Q: What does GGA-PBEsol give for ZnAlSbS (R3m)?
A: The volume per atom is 24.2 Å³ per atom.

Task: estimate the HISS result for La2AsTe (P4/mmm) (on the lattice of La2AsSe).
Answer: softest optical mode frequency at q = 0 (negative if unstable) 66.03 cm-1

As measured, Mg2TiO4 (alloy, Fd-3m) has a highest zone-centre phonon of 728 cm⁻¹ (Raman spectroscopy).
Task: estimate the r²SCAN+D3(BJ) result for Mg2TiO4 (C2/m) (remark: without LO-TO splitting).
Answer: highest phonon wavenumber at q = 0 (without LO–TO splitting) 754 cm-1

Q: What does LAK give for B2 NiMn (Pm-3m) (under uniaxial strain of +4.5% in the [001] direction, other dimensions fixed)?
A: The DOS near E_F (about ±0.2 eV) is 0.378 states/eV per atom, the mean carrier speed at the Fermi energy is 5.077 10⁵ m/s, the near-E_F spin polarization is -18.12 %, the maximum local spin moment is 3.967 μ_B, the strain energy per atom is 15.70 meV per atom and the σ (uniaxial, tension positive) is 8.031 GPa.

Q: What does r²SCAN give for AgInGeTe4 (I-4) (remark: doubtful)?
A: The electron band mass is 0.71 m_0.

Task: estimate the BEEF-vdW result for NaMnSe2 (I-4m2).
Answer: ΔH_f -0.66 eV atom⁻¹

Q: What does HSE give for Hg2Ge2P3As (C2)?
A: The ΔH_f is -0.03 eV atom⁻¹.

Q: What does HSE give for Pb3Mg2Se2Te3 (Imm2)?
A: The computed E_g^dir is 1.367 eV.

Task: estimate the DFT-LDA result for Ag2SnSb (Fm-3m).
Answer: computed electronic band gap 0.00 eV

Task: estimate the GGA-PBEsol result for Sc2InAlN4 (Pm) (-2% [010] uniaxial strain) (remark: without LO-TO splitting).
Answer: highest phonon wavenumber at q = 0 (without LO–TO splitting) 672 cm-1

Task: estimate the PET-MAD-S 1.6 (machine-learned potential) result for CdHg4Te5 (R3m).
Answer: volume per atom 35.5 Å³ per atom

Q: What does HSE give for FrYTe2 (P63/mmc)?
A: The volume per atom is 40.3 Å³ per atom.

Task: estimate the r²SCAN result for ZrMo3N2 (Amm2).
Answer: mass per unit volume 8.567 g/cm3, average nearest-neighbor distance ⟨d_NN⟩ 2.049 angstrom, unit-cell edge length a 3.054 angstrom, b-axis lattice constant 7.019 angstrom, length of lattice vector c 7.361 angstrom and average distance from the Mo site to its 3 nearest neighbors 2.089 angstrom

Task: estimate the GGA-PBEsol result for LaZnAl (Imm2) (+2% biaxial strain in the (001) plane).
Answer: softest optical mode frequency at q = 0 (negative if unstable) 73.24 cm-1

Task: estimate the r²SCAN result for YGaO3 (Pcca) (remark: without LO-TO splitting).
Answer: highest phonon wavenumber at q = 0 (without LO–TO splitting) 748 cm-1

Task: estimate the GGA-PBEsol result for ScGa2AlN4 (R-3m).
Answer: bulk elastic modulus 232 GPa

Q: What does rVV10 give for Bi3GaSe6 (R3m) (at the lattice parameters of Bi3InSe6)?
A: The softest optical mode frequency at q = 0 (negative if unstable) is -39.56 cm-1.

Task: estimate the r²SCAN+SOC result for Be3HgS3Se (P3m1).
Answer: ΔH_f -0.82 eV atom⁻¹

Q: What does HSE give for Ir3Ni3Ge2Si (P-62m) (remark: doubtful: it includes the strain energy of another functional's geometry)?
A: The ΔH_f is -0.37 eV atom⁻¹.

Q: What does r²SCAN give for SrMgAg2Si2 (P-3m1)?
A: The volume per atom is 20.8 Å³ per atom.

Q: What does r²SCAN give for NbAl7 (P2/m) (remark: doubtful)?
A: The DOS near E_F (about ±0.2 eV) is 0.468 states/eV per atom.

Task: estimate the r²SCAN result for Zn3Cd3SeTe5 (P3m1).
Answer: electron band mass 0.13 m_0

Task: estimate the r²SCAN result for In4GaN2Sb3 (R3m).
Answer: softest optical mode frequency at q = 0 (negative if unstable) 22.80 cm-1

Q: What does mBEEF give for Nb3WC2N2 (Pmm2)?
A: The DOS near E_F (about ±0.2 eV) is 0.429 states/eV per atom.

Q: What does CHGNet 0.3.0 (machine-learned potential) give for Cu2In (C2/c) (-1.2% biaxial strain in the (010) plane)?
A: The strain energy per atom is 1.069 meV per atom and the average in-plane stress (σ_xx + σ_yy)/2 (tensile > 0) is -0.965 GPa.

Q: What does SevenNet-l3i5 (machine-learned potential) give for VCrIr3Mn3 (P-6m2) (+1% uniaxial strain along [11-20])?
A: The volume per atom is 13.0 Å³ per atom.

Task: estimate the r²SCAN+rVV10 result for Ni4TeS3 (Pm).
Answer: DOS near E_F (about ±0.2 eV) 0.694 states/eV per atom

Task: estimate the r²SCAN result for BaMgBO3F (P-6).
Answer: low-frequency dielectric constant 8.4

Q: What does GGA-PBEsol give for In5AsSb4 (I-4m2)?
A: The ΔH_f is -0.08 eV atom⁻¹.

Task: estimate the HLE17 result for Ca6GeO8 (Fm-3m).
Answer: electron band mass 0.54 m_0

Q: What does PET-OMat-S (machine-learned potential) give for Ag2CdSnS4 (Pm) (under uniaxial strain of +4.5% in the [100] direction, other dimensions fixed)?
A: The softest optical mode frequency at q = 0 (negative if unstable) is 29.69 cm-1.

Task: estimate the TM result for PdCuO2 (R-3m).
Answer: volume per atom 11.1 Å³ per atom